Calculated properties

At the SevenNet-l3i5 (machine-learned potential) level, Sn3Au3PdIn2 (space group P3m1) shows a mean atomic volume of 24.0 Å³ per atom.
At the PET-OMAD-S (machine-learned potential) level, Zn3PbTe4 (space group R3m) shows a mean atomic volume of 31.6 Å³ per atom.
Experimentally, C10H12N2 (P21/c) at ambient pressure has a volume of 9.28 Å³/atom (298 K, diffraction). At the PET-OMat-S+D3(BJ) (machine-learned potential) level, C10H12N2 (space group P21/c) (external pressure of 0.5 GPa) (remark: doubtful: it relaxed to a cell whose proportions differ from the given one's by over 8%) shows a mean atomic volume of 8.8 Å³ per atom.
According to r2SCAN+D3(BJ), ZrS2O6 (space group P-3m1) has a mean atomic volume of 14.6 Å³ per atom.
At the PET-OMat-S (machine-learned potential) level, Ir7Zr4Ge6 (space group Im-3m) shows a mean atomic volume of 16.4 Å³ per atom.
According to r2SCAN meta-GGA, PtReHf2 (space group P4/mmm) has a mean atomic volume of 17.7 Å³ per atom.
According to r2SCAN meta-GGA, AlCuTi (space group Imma) has a mean atomic volume of 14.5 Å³ per atom.
According to PET-OMat-S (machine-learned potential), Pd3Co5 (space group R3m) (external pressure of 10 GPa) has a mean atomic volume of 12.1 Å³ per atom.
Experimentally, unstrained GaN (P63mc) has a volume of 11.52 Å³/atom (diffraction). According to GFN1-xTB (tight binding), zinc-blende GaN (space group F-43m) (uniaxially strained by +0.8% along [110]) has a mean atomic volume of 13.0 Å³ per atom.
At the PET-OMAD-S+D3(BJ) (machine-learned potential) level, SnAl4SiTe2 (space group I-4) (+2% biaxial strain parallel to (001)) shows a mean atomic volume of 27.6 Å³ per atom.
According to optB88-vdW, La2In2O4I3Br (space group I4mm) has a mean atomic volume of 24.4 Å³ per atom.
At the GGA-PBEsol level, Ni7Pt (space group P-6m2) (-2.4% biaxial strain parallel to (0001)) shows a mean atomic volume of 10.8 Å³ per atom.